- tetragonal ordered Nb2W0.5Mo2.5 in P4/mmm, #123: r2SCAN meta-GGA lattice parameter a 3.205 angstrom, c 16.07 angstrom, calculated density 10.41 g/cc, average nearest-neighbor distance 2.770 angstrom, shortest interatomic distance 2.748 angstrom
- tetragonal Al4La2Pt3Sn in P-4m2, #115, lead atom occupying a tin lattice site, substitution level 1/4: r2SCAN meta-GGA lattice parameter a 4.392 angstrom, c 10.62 angstrom, doped-site bond distance d_avg, averaged over the 4 nearest neighbours 2.721 angstrom, change in cell volume per atom 0.425 %
- Fe2Pd8Sb in C2/m: r2SCAN meta-GGA lattice parameter a 13.88 angstrom, unit-cell parameter b 4.035 angstrom, c 6.159 angstrom, calculated density 10.86 g/cc, average nearest-neighbor distance 2.610 angstrom, cell angle beta (conventional cell) 105.9 deg
- Pd2AuGa2 in P4/mbm, Cd substituting for Au, 1 in 6: r2SCAN meta-GGA lattice parameter a 7.175 angstrom, c 3.001 angstrom, doped-site bond distance d_avg, averaged over the 14 nearest neighbours 2.993 angstrom, change in cell volume per atom 0.504 %
- trigonal ordered Ge1.5Si1.5N4 in P3, #143, tin atom occupying a germanium lattice site (site 1 of 2), substitution level 1/6: r2SCAN meta-GGA lattice parameter a 8.037 angstrom, c 5.852 angstrom, doped-site bond distance d_avg, averaged over the 4 nearest neighbours 1.997 angstrom, change in cell volume per atom 2.518 %
- NiAs-type SeTi, ruthenium atom occupying a titanium lattice site, substitution level 1/18: r2SCAN meta-GGA lattice parameter a 3.482 angstrom, c 6.594 angstrom, doped-site bond distance d_avg, averaged over the 6 nearest neighbours 2.561 angstrom, change in cell volume per atom 0.922 %
- orthorhombic AgCa2P2Pd in Amm2, #38: r2SCAN meta-GGA lattice parameter a 8.138 angstrom, unit-cell parameter b 4.183 angstrom, c 7.208 angstrom, calculated density 4.823 g/cc, average nearest-neighbor distance 2.639 angstrom, mean separation ⟨d⟩ between silver and its 3 closest neighbors 2.409 angstrom
- orthorhombic Ga3La2Pt4Si in C222, #21, mercury atom occupying a gallium lattice site (5-fold site), substitution level 1/9: r2SCAN meta-GGA lattice parameter a 6.589 angstrom, unit-cell parameter b 5.925 angstrom, c 10.01 angstrom, doped-site bond distance d_avg, averaged over the 5 nearest neighbours 2.772 angstrom, change in cell volume per atom 1.571 %
- tetragonal CLaRu2Zn2 in P4/mmm, #123: r2SCAN meta-GGA lattice parameter a 4.114 angstrom, c 5.614 angstrom
- trigonal NbSe2Te2W in P3m1, #156, vanadium atom occupying a niobium lattice site (next to 3 Se and 3 Te), dopant: V, 16.7%: rev-vdW-DF2 lattice parameter a 3.481 angstrom, c 26.98 angstrom, doped-site bond distance d_avg, averaged over the 6 nearest neighbours 2.625 angstrom, change in cell volume per atom -0.556 %
- monoclinic PdPtS4 in C2/m, #12, phosphorus atom occupying a sulfur lattice site (next to 2 Pd and 1 Pt), substitution level 1/24: r2SCAN+D3(BJ) lattice parameter a 10.95 angstrom, unit-cell parameter b 3.529 angstrom, c 6.106 angstrom, doped-site bond distance d_avg, averaged over the 3 nearest neighbours 2.349 angstrom, change in cell volume per atom -1.140 %
- orthorhombic ordered Hg0.25Zn0.75S in Pmn2_1, #31, bismuth atom occupying a sulfur lattice site (site 2 of 3), substitution level 1/16: HSE06 hybrid DFT lattice parameter a 7.957 angstrom, unit-cell parameter b 6.777 angstrom, c 6.507 angstrom, doped-site bond distance d_avg, averaged over the 4 nearest neighbours 2.691 angstrom, change in cell volume per atom 2.922 %
- rhombohedral La2PSr in R3m, #160: r2SCAN meta-GGA lattice parameter a 4.175 angstrom, c 32.03 angstrom, calculated density 4.084 g/cc, average nearest-neighbor distance 3.225 angstrom, shortest interatomic distance 2.904 angstrom
- hexagonal Ca2CuP2Pd in P-6m2, #187: r2SCAN meta-GGA lattice parameter a 4.033 angstrom, c 8.170 angstrom
- RbKPb2As2 in P3m1: r2SCAN meta-GGA lattice parameter a 4.327 angstrom, c 12.76 angstrom
- M-type O4TaY, bromine atom occupying an oxygen lattice site (3-fold site), substitution level 1/16: HSE06 hybrid DFT lattice parameter a 7.043 angstrom, unit-cell parameter b 11.18 angstrom, c 5.108 angstrom, mean shortest interatomic distance from the doping site 2.546 angstrom, change in cell volume per atom 5.551 %
- orthorhombic AgCuS4Sb in Imma, #74: r2SCAN meta-GGA lattice parameter a 6.985 angstrom, unit-cell parameter b 7.260 angstrom, c 11.40 angstrom
- rhombohedral CrGaO6V2 in R3, #146, manganese atom occupying a vanadium lattice site (site 1 of 2), substitution level 1/8: r2SCAN meta-GGA lattice parameter a 5.004 angstrom, c 13.67 angstrom, doped-site bond distance d_avg, averaged over the 6 nearest neighbours 2.089 angstrom, change in cell volume per atom 0.072 %
- LaPdZn11 in P-1, Hg substituting for Zn (next to 1 Pd and 9 Zn), 1 in 22: GGA-PBEsol lattice parameter a 5.070 angstrom, unit-cell parameter b 6.839 angstrom, c 6.848 angstrom, doped-site bond distance d_avg, averaged over the 10 nearest neighbours 2.818 angstrom, change in cell volume per atom 1.921 %
- rhombohedral As3Co3NiS5 in R3, #146, zinc atom occupying a cobalt lattice site, substitution level 1/6: r2SCAN meta-GGA lattice parameter a 7.949 angstrom, c 9.757 angstrom, doped-site bond distance d_avg, averaged over the 6 nearest neighbours 2.484 angstrom, change in cell volume per atom 3.639 %
- orthorhombic AgCNS: r2SCAN meta-GGA lattice parameter a 6.941 angstrom, unit-cell parameter b 11.26 angstrom; vs expt.: a = 7.043, b = 11.219, c = 4.083 Å (diffraction, on the paper's own axes)
- monoclinic GaLa3O in C2/m, #12: r2SCAN meta-GGA lattice parameter a 13.79 angstrom, unit-cell parameter b 4.420 angstrom, c 9.682 angstrom, calculated density 5.725 g/cc, average nearest-neighbor distance 2.618 angstrom, cell angle beta (conventional cell) 98.90 deg
- Li3LaAg2Au2 in C2/m: GGA-PBEsol lattice parameter a 7.718 angstrom, unit-cell parameter b 4.462 angstrom, c 8.970 angstrom, calculated density 8.630 g/cc, average nearest-neighbor distance 2.695 angstrom, mean separation ⟨d⟩ between silver and its 10 closest neighbors 2.829 angstrom
- orthorhombic ordered Ta0.25Nb0.75O2 in Immm, #71: r2SCAN meta-GGA lattice parameter a 5.927 angstrom, unit-cell parameter b 6.853 angstrom, c 6.987 angstrom, calculated density 6.877 g/cc, average nearest-neighbor distance 1.988 angstrom, shortest interatomic distance 1.954 angstrom
- bridgmanite (MgO3Si), carbon atom occupying an oxygen lattice site (4-fold site), substitution level 1/24: HSE06 hybrid DFT lattice parameter a 4.935 angstrom, unit-cell parameter b 6.973 angstrom, c 4.779 angstrom, doped-site bond distance d_avg, averaged over the 4 nearest neighbours 2.043 angstrom, change in cell volume per atom 1.733 %
- monoclinic Ca3O8V2 in C2/m, #12, hafnium atom occupying a vanadium lattice site, substitution level 1/8: HSE06 hybrid DFT lattice parameter a 10.33 angstrom, unit-cell parameter b 5.561 angstrom, c 6.651 angstrom, doped-site bond distance d_avg, averaged over the 4 nearest neighbours 1.949 angstrom, change in cell volume per atom 4.498 %
- tetragonal AuCa2Pd in P4/mmm, #123: r2SCAN meta-GGA lattice parameter a 3.582 angstrom, c 7.012 angstrom
- monoclinic F8SnSr2 in C2/m, #12, antimony atom occupying a tin lattice site, substitution level 1/4: HSE06 hybrid DFT lattice parameter a 10.23 angstrom, unit-cell parameter b 7.735 angstrom, c 4.751 angstrom, doped-site bond distance d_avg, averaged over the 6 nearest neighbours 2.034 angstrom, change in cell volume per atom 0.743 %
- rhombohedral Ag4BaMg2Zn in R-3m, #166: r2SCAN meta-GGA lattice parameter a 4.642 angstrom, c 29.16 angstrom
- chalcopyrite P2SiZn in I-42d, #122, rhodium atom occupying a silicon lattice site, dopant: Rh, 12.5%: r2SCAN meta-GGA lattice parameter a 5.380 angstrom, c 10.43 angstrom, doped-site bond distance d_avg, averaged over the 4 nearest neighbours 2.263 angstrom, change in cell volume per atom 0.054 %
- monoclinic CrF5Mn in C2/c, #15, aluminum atom occupying a manganese lattice site, substitution level 1/4: r2SCAN meta-GGA lattice parameter a 8.523 angstrom, unit-cell parameter b 6.292 angstrom, c 7.529 angstrom, change in cell volume per atom 0.203 %
- rhombohedral Ni4O8Sr in R-3m, #166, magnesium atom occupying a nickel lattice site (site 1 of 2), dopant: Mg, 25%: GGA-PBEsol lattice parameter a 5.682 angstrom, c 17.75 angstrom, doped-site bond distance d_avg, averaged over the 6 nearest neighbours 2.011 angstrom, change in cell volume per atom 2.111 %